{"formula": "O2 Sn1 Zn1", "sg": "P4mm, tetragonal", "xc": "r²SCAN+D3(BJ)", "density ρ [g cm⁻³]": 5.347, "mean NN distance [Å]": 2.049, "lattice parameter a [Å]": 3.831, "c-axis length [Å]": 4.572, "average of the 4 shortest interatomic distances from the Zn site [Å]": 1.998}
{"formula": "karrooite (MgTi2O5)", "sg": "Cmcm", "case": "at 3 GPa", "xc": "rigid-ion Morse (force field)", "mean atomic volume [Å³ per atom]": 11.4, "experiment": "MgTi2O5 (Cmcm) at ambient pressure: volume 11.37 Å³/atom (diffraction)"}
{"formula": "Ge1 O2 Se1 Ti1", "sg": "Pmm2, orthorhombic", "xc": "GGA-PBEsol", "mean atomic volume [Å³ per atom]": 15.5}
{"formula": "MgZn3O4", "sg": "R3m", "case": "+3% uniaxial strain along [1-100]", "xc": "GGA-PBEsol", "avg. transverse strain εT [%]": -1.081}
{"formula": "Pt4SiGe3", "sg": "Pm", "xc": "PET-OMat-S (machine-learned potential)", "remark": "without LO-TO splitting", "top zone-centre optical mode [1/cm]": 357}
{"formula": "Li1 Na1 Se6 Ta2", "sg": "Cmmm, orthorhombic", "xc": "MACE-MPA-0 (machine-learned potential)", "lowest zone-center optical phonon frequency (negative if imaginary) [1/cm]": -149.0}
{"formula": "ordered Ge₀.₂₅Si₀.₇₅", "sg": "P3m1, trigonal", "case": "at 4 GPa", "xc": "GGA-PBEsol", "mean atomic volume [Å³ per atom]": 19.9}
{"formula": "Al1 Ga5 N6", "sg": "Cm, monoclinic", "case": "-2.4% uniaxial strain along [010]", "xc": "GGA-PBE", "harmonic mean of the directional hole effective masses [m_e]": 0.474, "ΔE vs. the undeformed cell [meV per atom]": 6.261, "stress along the uniaxial loading direction (positive for tension) [GPa]": -7.161}
{"formula": "greenockite (cadmium sulphide)", "xc": "GGA-PBEsol", "remark": "doubtful", "average high-frequency dielectric constant": 6.259, "long-wavelength index of refraction (isotropic average)": 2.502, "experiment": "electronic permittivity 5.32, refractive index 2.529 (wurtzite)"}
{"formula": "B7 In1 N8", "sg": "Cm, monoclinic", "xc": "PBE+D3(BJ)", "average of the 3 shortest interatomic distances from the In site [Å]": 2.150}
{"formula": "Sb2 Se1 Te2", "case": "atomically thin sheet", "xc": "BLYP", "mean 2D Young's modulus [N/m]": 58.08}
{"formula": "Ge1 Si2 Sr1", "sg": "P4/mmm, tetragonal", "case": "at 0.5 GPa", "xc": "PBE+SOC", "mean atomic volume [Å³ per atom]": 21.0}
{"formula": "C1 N2 Nb1 W2", "sg": "Cm, monoclinic", "case": "+0.75% biaxial strain in the (001) plane", "xc": "PET-MAD-S 1.6 (machine-learned potential)", "mean atomic volume [Å³ per atom]": 10.6}
{"formula": "α-silver(II) fluoride", "xc": "r²SCAN+D3(BJ)", "remark": "doubtful", "c-axis length [Å]": 5.564, "experiment": "a = 5.568, b = 5.831, c = 5.101 Å (orthorhombic Pbca, single crystal, single-crystal X-ray diffraction, on the paper's own axes)"}
{"formula": "Al1 Lu1 N2", "sg": "I4₁/amd, tetragonal", "xc": "PET-OMat-S (machine-learned potential)", "remark": "without LO-TO splitting", "top zone-centre optical mode [1/cm]": 629}
{"formula": "C1 O4 Si1", "sg": "P2, monoclinic", "xc": "SevenNet-0 (machine-learned potential)", "formation energy per atom [eV per atom]": -1.83}
{"formula": "GaAl7N8", "sg": "Pmm2", "case": "+0.5% uniaxial strain along [001]", "xc": "GGA-PBEsol", "lattice parameter a [Å]": 3.101, "lattice parameter b [Å]": 6.202, "c-axis length [Å]": 8.823, "density ρ [g cm⁻³]": 3.627, "mean NN distance [Å]": 1.897, "minimum first-shell distance around Ga [Å]": 1.938}
{"formula": "lead(II) sulfide", "sg": "I4/mmm, tetragonal", "xc": "rev-vdW-DF2", "isotropic Poisson ratio (VRH)": 0.264, "experiment": "PbS (Fm-3m): Poisson's ratio 0.27 (polycrystal, PECS sintered)"}
{"formula": "ZrHf2TiSi4", "sg": "Pmm2", "case": "on the lattice of ZrNb2TiSi4", "xc": "r2SCAN meta-GGA", "remark": "doubtful: the k-mesh, or the interpolation on it, may be too coarse", "density of states within about 0.2 eV of the Fermi energy [states/eV per atom]": 0.389}
{"formula": "β-silver selenide", "case": "-1.5% biaxial strain in the (001) plane", "xc": "r2SCAN meta-GGA", "mean atomic volume [Å³ per atom]": 20.0, "experiment": "unstrained Ag2Se (P212121): volume 19.86 Å³/atom (290 K, diffraction)"}
{"formula": "HfZr3O8", "sg": "P-4m2", "xc": "B3LYP", "computed electronic band gap [eV]": 6.06}
{"formula": "Al2 Co1", "sg": "P3̄m1, trigonal", "case": "at 8 GPa", "xc": "GGA-PBEsol", "net magnetic moment μ [μB per atom]": 0.10}
{"formula": "WSSe", "case": "sheet, +3% uniaxial strain in its plane, at right angles to a shortest lattice vector", "xc": "GGA-PBEsol", "harmonic mean of the directional hole effective masses [m_e]": 0.413, "ΔE vs. the undeformed cell [meV per atom]": 10.28, "in-plane uniaxial stress (+ tensile, − compressive) [N/m]": 3.664}
{"formula": "rutile-type cobalt fluoride", "xc": "r2SCAN meta-GGA", "net magnetic moment μ [μB per atom]": 0.00}
{"formula": "Co2 Nb3 Si1", "sg": "Fd3̄m, cubic", "xc": "GGA-PBE", "mean atomic volume [Å³ per atom]": 14.6}
{"formula": "SnSi4Ge5", "sg": "I-4m2", "case": "-2.4% biaxial strain in the (001) plane", "xc": "GGA-PBE", "mean atomic volume [Å³ per atom]": 22.6}
{"formula": "Nb1 S1 Se3 W1", "sg": "P3m1, trigonal", "case": "+2% biaxial strain in the (0001) plane, other dimensions held", "xc": "r²SCAN+rVV10", "density of states within about 0.2 eV of the Fermi energy [states/eV per atom]": 0.491}
{"formula": "rocksalt titanium carbide", "sg": "Fm3̄m, cubic", "case": "-2% uniaxial strain along [001]", "xc": "GFN1-xTB (tight binding)", "lowest zone-center optical phonon frequency (negative if imaginary) [1/cm]": 361.6}
{"formula": "ordered FeSe₀.₅Te₀.₅", "sg": "P4mm, tetragonal", "case": "-2.4% biaxial strain in the (001) plane", "xc": "rev-vdW-DF2", "strain perpendicular to the (001) plane [%]": 2.514}
{"formula": "ordered PtS₀.₅Se₁.₅", "case": "atomically thin sheet", "xc": "GGA-PBE", "remark": "doubtful", "ionisation energy [eV]": 5.96}
{"formula": "manganese bromide", "case": "atomically thin sheet", "xc": "GGA-PBE", "ionisation energy [eV]": 6.04}
{"formula": "MoS2", "case": "sheet", "xc": "HSE06 hybrid DFT", "computed electronic band gap [eV]": 2.16}